pyrite-type PtSb2 [No. 205] | optB88-vdW | lattice parameter a 6.570 Å; vs experiment: a = 6.43 Å (300 K)
monoclinic K1 Lu1 O8 W2 [No. 15] | revPBE | ΔHf -2.39 eV atom⁻¹
zinc-blende ZnTe, based on the r²SCAN-rVV10 crystal structure | DD-r2SCANH with spin-orbit coupling | calculated bandgap energy 2.29 eV; vs experiment: band gap 2.39 eV (2 K)
pyrite-type NiSe2 | r2SCAN+D4 | Ni spin magnetic moment ms 1.20 Bohr magnetons
α-Sn | PBE0 | bulk modulus 45 GPa; vs experiment: bulk modulus 42.6 GPa (α (diamond cubic))
cubic Ga1 Nb4 S8 [No. 216] | MS2 | cell volume per atom 19.3 A^3/atom; vs experiment: volume 19.15 Å³/atom (50 K, diffraction)
CaF2 [Fm-3m] | rVV10 | lattice parameter a 5.470 Å; vs experiment: a = 5.463 Å (cubic, 300 K)
hcp Lu | revPBE+D3 | orientation-averaged shear modulus G 36.0 GPa | isotropic modulus of elasticity E 86.7 GPa | ν_iso 0.204 | C11 99.0 GPa | C12 28.7 GPa | C13 20.6 GPa; vs experiment: shear modulus 27.2 GPa (single crystal, Hill average of measured single-crystal constants), Young's modulus 68.6 GPa (hcp, 300 K), Poisson's ratio 0.261 (polycrystal, 295 K), C11 86.23 GPa (hcp, single crystal, 300 K), C12 32 GPa (single crystal, ultrasonic), C13 28 GPa (hcp, single crystal, 300 K)
InPS4 [I-4], on the r2SCAN structure | HSE06 | calculated bandgap energy 3.51 eV; vs experiment: band gap 3.44 eV
monoclinic Se3 Zr1 [No. 11], based on the r²SCAN-rVV10 crystal structure | mBJ | calculated Eg (direct) 1.07 eV
monoclinic Ga2S3 [Cc] | LDA | highest Γ-point phonon frequency including LO-TO splitting 424 cm^-1; vs experiment: Ga2S3 (γ, F-43m): zone-centre LO phonon 10.8 THz (298 K, infrared reflectivity)
orthorhombic Ba2 Hg1 S5 [No. 62], based on the r²SCAN-rVV10 crystal structure | PBE0 | calculated Eg (direct) 3.39 eV
orthorhombic Se5 Sn1 Sr2 [No. 18] | r2SCAN+rVV10, corrected for spin-orbit coupling | ΔHf -1.39 eV atom⁻¹
BaCuB2O5 [C2] | B3LYP | ΔHf -2.48 eV atom⁻¹
wurtzite GaN [No. 186] | AM05 | bulk modulus 186 GPa; vs experiment: bulk modulus 210 GPa (wurtzite, Brillouin scattering)
RbBiGeS4 [P21/c] | r²SCAN | calculated Eg (direct) 2.37 eV
tetragonal Fe2B [I4/mcm] | optB88-vdW | net spin moment 1.20 μB per atom; vs experiment: saturation moment per atom 1.27 μB (extrapolated to 0 K)
Ag2MoO4 [Fd-3m], on the r2SCAN structure | LC-ωPBE | calculated Eg (direct) 9.05 eV; vs experiment: optical gap 3.38 eV (the highest of five samples, the lowest being 3.30 eV, at an unstated temperature, by diffuse reflectance, on a powder)
sperrylite (PtAs2) | r2SCAN+D4 | lattice parameter a 5.989 Å; vs experiment: a = 5.93 Å (pyrite)
Heusler Pd2ZrIn | r²SCAN | cell volume per atom 17.8 A^3/atom
orthorhombic Co2 O4 Si1 [No. 62] | r2SCAN+rVV10 | Co spin magnetic moment ms 2.57 Bohr magnetons; vs experiment: ordered moment 3.3 μB (orthorhombic, for Co, 4.2 K)
hexagonal Na3Sb [No. 194] | PBE0 | cell volume per atom 29.1 A^3/atom; vs experiment: volume 29.48 Å³/atom (diffraction)
rhombohedral Ca3 Li1 O6 Os1 [No. 167] | vdW-DF2 | lattice parameter a 9.496 Å | lattice parameter c 10.969 Å; vs experiment: a = 9.274, c = 10.78 Å (290 K, diffraction)
tetragonal BaMoO4, geometry: r2SCAN | G0W0 and the Bethe-Salpeter equation, for the lowest exciton, which may be dark or indirect | calculated Eg (optical) 4.53 eV; vs experiment: optical gap 4.47 eV (scheelite, powder, ball-milled 30 min at 850 rpm, crystallite size 27 nm, UV-Vis absorption)